At the r2SCAN level, K2CuFeF6 (Fm-3m, no. 225) shows a volume of 13.7 Å³ per atom. According to r2SCAN, Tl3Zn2F7 (Cmmm) has a volume of 15.7 Å³ per atom. According to r2SCAN, CuFe2CrS5 (Pm, no. 6) has a volume of 18.7 Å³ per atom. According to r2SCAN+rVV10, CsAlAs2S5 (C2) has a volume of 27.9 Å³ per atom. According to r2SCAN+rVV10, KGdTe4 (P4/nbm, no. 125) has a volume of 33.8 Å³ per atom. In experiments on it, the volume is 33.85 Å³/atom (diffraction). At the r2SCAN level, AcRu4Sb12 (Im-3, no. 204) shows a volume of 24.1 Å³ per atom. At the r2SCAN level, NbMn2H7 (Cc, no. 9) shows a volume of 7.9 Å³ per atom. At the r2SCAN level, KRhSn2S6 (P-31m, no. 162) shows a volume of 27.2 Å³ per atom. At the r2SCAN+rVV10 level, SrBi4Te4 (P-3m1) shows a volume of 35.5 Å³ per atom. According to r2SCAN+rVV10, Te2Se (P1, no. 1) has a volume of 31.9 Å³ per atom. At the r2SCAN+rVV10 level, KCuZrS3 (Cmcm, no. 63) shows a volume of 21.1 Å³ per atom. At the r2SCAN level, BaAu2Se2 (C2/m, no. 12) shows a volume of 27.9 Å³ per atom.